Simulation summary

Within DFT-r2SCAN, CuBSeS (I212121) is found to have an elastic tensor component C$_{11}$ of 159 GPa, an elastic tensor component C$_{12}$ of 78.1 GPa, an elastic tensor component C$_{13}$ of 81.2 GPa, an elastic tensor component C$_{22}$ of 171 GPa, an elastic tensor component C$_{23}$ of 87.2 GPa and an elastic tensor component C$_{33}$ of 157 GPa.
Within HSE06 + SOC, n-type conduction in Sr$_{2}$CaAs$_{2}$ (Ibam) is found to have a Seebeck coefficient S at T = 300 K and doping concentration 1e+18 cm⁻³ of -290 μV K⁻¹, a Seebeck coefficient S at T = 300 K and doping concentration 1e+19 cm⁻³ of -119 μV K⁻¹, a Seebeck coefficient S at T = 300 K and doping concentration 1e+20 cm⁻³ of -62 μV K⁻¹ and a Seebeck coefficient S at T = 300 K and doping concentration 1e+21 cm⁻³ of -40 μV K⁻¹.
AgCuGa$_{2}$O$_{4}$ (P-6m2) was studied in DFT-r2SCAN, where its pressure coefficient of the highest-frequency mode equals 5.6 cm-1/GPa, its Grüneisen constant of the highest-frequency vibration equals 1.22, its minimum mode Grüneisen parameter γ$_{min}$ (ω ≥ 50 cm-1) equals -1.0 and its K equals 161 GPa.
As measured, ZnIn2Te4 (I-4) has a highest zone-centre phonon of 171 cm⁻¹ (far-infrared reflectivity). Within r2SCAN+rVV10, ZnIn$_{2}$Te$_{4}$ (P-42m) (remark: without LO-TO splitting) is found to have a highest Γ-point phonon frequency of 183 cm⁻¹.
Within DFT-r2SCAN, SmMnSbO (P4/nmm) (absolute temperature 600 K) is found to have a median velocity of phonons carrying heat along the worst-conducting direction of 1.5 km/s and a median lifetime of heat-carrying phonons along the direction of lowest thermal conductivity of 21 ps.
Within DFT-r2SCAN, InGa$_{3}$N$_{4}$ (P3m1) is found to have a phonon free energy F$_{ph}$(50 K) of 73 meV per atom, a phonon free energy F$_{ph}$(100 K) of 71 meV per atom, a phonon free energy F$_{ph}$(200 K) of 63 meV per atom, a phonon free energy F$_{ph}$(298 K) of 48 meV per atom, a phonon free energy F$_{ph}$(600 K) of -33 meV per atom and a phonon free energy F$_{ph}$(1000 K) of -194 meV per atom.
Within r2SCAN + SOC, n-type conduction in In$_{3}$GaN$_{4}$ (Cm) (remark: The undoped crystal's own electrons and holes change the coefficient by 10 μV/K or more up to 10¹⁸ per cm³ at 600 K and up to 10¹⁸ at 900 K, and the second set's often at heavier doping and lower temperature too. Those values hang on the gap, and on giving electrons and holes the same relaxation time. r2SCAN usually makes a gap too narrow. HSE06 gives these bands a gap of 1.02 eV) is found to have a Seebeck coefficient S at T = 600 K and doping concentration 1e+18 cm⁻³ of -210 μV K⁻¹ and a Seebeck coefficient S at T = 600 K and doping concentration 1e+19 cm⁻³ of -95 μV K⁻¹.
beta-Ge$_{3}$N$_{4}$ (P6$_{3}$/m) was studied in DFT-r2SCAN, where its root-mean-square displacement of Ge along one axis at 298 K equals 0.056 angstrom and its root-mean-square displacement of N along one axis at 298 K equals 0.073 angstrom.